Simulation summary

We ran DFT (r2SCAN) on the neutral point defect V_{Zn} in Tb₂PtZn in Fm3̄m (in the zinc-rich limit) and found that its defect formation energy is 0.58 eV. When Ba₂Cd₂(PO₄)₂(SeO₃) in P2₁/c is calculated with DFT (r2SCAN), the energy of formation is -2.30 eV/atom. We ran hybrid DFT (HSE06) on zircon-type LuPO4 in I41/amd and found that its computed band gap is 8.03 eV. In experiments on it, the optical gap is 8.6 eV (host exciton creation energy). We ran r2SCAN+rVV10 on LiSO3F in C2/m and found that its net moment is 0.00 μB/atom. When Li₅YS₄ in Immm is calculated with hybrid DFT (HSE06), the computed least direct gap is 3.50 eV and the computed band gap with spin-orbit coupling is 3.40 eV. When Rh₃CuAl₂ in P4/mmm is calculated with DFT (r2SCAN), the net moment is 0.00 μB/atom. When a (011)-oriented surface of Be₈PbSn₇As₁₂P₄ in P1 is calculated with DFT (r2SCAN) (remark: may be polar), the surface energy is 0.90 J/m2. We ran the study of doping limits (r2SCAN+rVV10, against HSE06's band edges) on HgIn₄As₄Se in R3m and found that its n-type doping limit below the conduction-band bottom is -0.648 eV and its p-type doping limit above the valence-band top is 0.71 eV.